Within HSE06+D3(BJ), monoclinic In1 La2 Sb1 Te6 (Cm, #8) is found to have a mean atomic volume of 34.4 Å^3/atom.
Within r2SCAN, tetragonal ordered Cs1.5Rb0.5Te (P-4m2, #115) ((001) plane strained biaxially by -1.5%) is found to have a lattice strain Δd/d0 of the (001) planes of 1.406 %.
Within PBEsol, trigonal C1 N5 V2 W4 (P3m1, #156) is found to have a C33 of 693.7 GPa, a C44 of 134.7 GPa, a Voigt-Reuss-Hill Poisson ratio ν_VRH of 0.290, an aggregate compressional wave velocity VP of 6.816 km/s, a shear sound speed (polycrystalline) of 3.710 km/s and a Debye temperature derived from elastic moduli of 581.6 K.
tetragonal Ag2 Au4 La1 (I4/mmm, #139) was studied in PBEsol, where its electron-phonon resistivity at 300 K equals 23.8 μΩ·cm.
Experimentally, unstrained Al1 Cu1 (C2/m) has a volume of 14.03 Å³/atom (diffraction). Within HISS, cubic Al1 Cu1 (Pm-3m, #221) ((001) plane strained biaxially by +1.6%) is found to have a mean atomic volume of 13.2 Å^3/atom.
monoclinic Ag2 Ge1 Hg1 S3 Te1 (Cm, #8) was studied in SevenNet-0 (machine-learned potential) (remark: without LO-TO splitting), where its top zone-centre optical mode equals 319 1/cm.
Within TM, K2HfCl4Br2 (I4/m) is found to have a mean atomic volume of 28.1 Å^3/atom.
tetragonal Ba1 S1 Se2 (P-42_1m, #113) (uniaxially strained by -1% along [100]) was studied in PET-OMat-S (machine-learned potential), where its mean atomic volume equals 29.0 Å^3/atom.
Within r2SCAN, tetragonal As2 Na1 Ni1 V1 (I-4m2, #119) is found to have a mean atomic volume of 18.6 Å^3/atom.
RbYIn2Br6 (R3) was studied in SevenNet-0 (machine-learned potential), where its C44 equals 3.87 GPa, its Voigt-Reuss-Hill Poisson ratio ν_VRH equals 0.405, its aggregate compressional wave velocity VP equals 2.044 km/s, its shear sound speed (polycrystalline) equals 0.816 km/s and its Debye temperature derived from elastic moduli equals 79.53 K.
Within r2SCAN+rVV10, tetragonal S1 W2 (P4/nmm, #129) is found to have a density of states within about 0.2 eV of the Fermi energy of 0.532 states/eV per atom.
tetragonal ordered AlP0.4As0.6 (I-4m2, #119) ((110) plane strained biaxially by +2%) was studied in r2SCAN, where its ε(0) equals 10.1.
trigonal Al1 In1 N3 Sc1 (P3m1, #156) (uniaxially strained by -1.5% along [1-100]) was studied in r2SCAN, where its calculated E_gap equals 2.06 eV.
Within r2SCAN+SOC, trigonal Cu1 F6 Mg1 Na1 (P312, #149) is found to have a maximum site-projected spin moment of 1.153 μ_B and a largest single-atom μ_orb (magnitude) of 0.071 μ_B.
BaInGa3 (I-4m2) was studied in HSE06 (remark: without LO-TO splitting), where its top zone-centre optical mode equals 208 1/cm.
Within PBEsol, cubic K1 Rb1 S1 (F-43m, #216) is found to have a mean atomic volume of 35.5 Å^3/atom.
trigonal La3 O6 Y1 (P3m1, #156) was studied in PBEsol, where its E_f equals -3.48 eV/atom.
rhombohedral As3 Ga7 N2 P2 (R3m, #160) ((0001) in-plane biaxial strain of +1.5%, no out-of-plane cell relaxation) was studied in r2SCAN, where its E_strain equals 5.447 meV atom⁻¹ and its average in-plane stress (tensile positive) equals 3.005 GPa.
Within r2SCAN, A15 Nb3Sb (P = 2 GPa) is found to have a compression modulus of 190 GPa.
Within GFN1-xTB (tight binding), monoclinic Al3 Ga1 P3 Sb1 (Cm, #8) (remark: without LO-TO splitting) is found to have a top zone-centre optical mode of 403 1/cm.
orthorhombic scandium disilicide (ScSi2) (Cmcm, #63) was studied in HSE06, where its E_f equals -0.53 eV/atom.
rhombohedral ordered Mg0.75Zn0.25Se (R-3m, #166) was studied in LDA, where its electron effective mass equals 0.24 m_e.
Within r2SCAN, rhombohedral Al1 As3 Ga3 Sb1 (R3m, #160) is found to have a softest optical mode frequency at q = 0 (negative if unstable) of 45.01 1/cm.
CsCuS (Cmcm) (-1.2% uniaxial strain along [010]) was studied in PBEsol, where its ε(0) equals 8.2.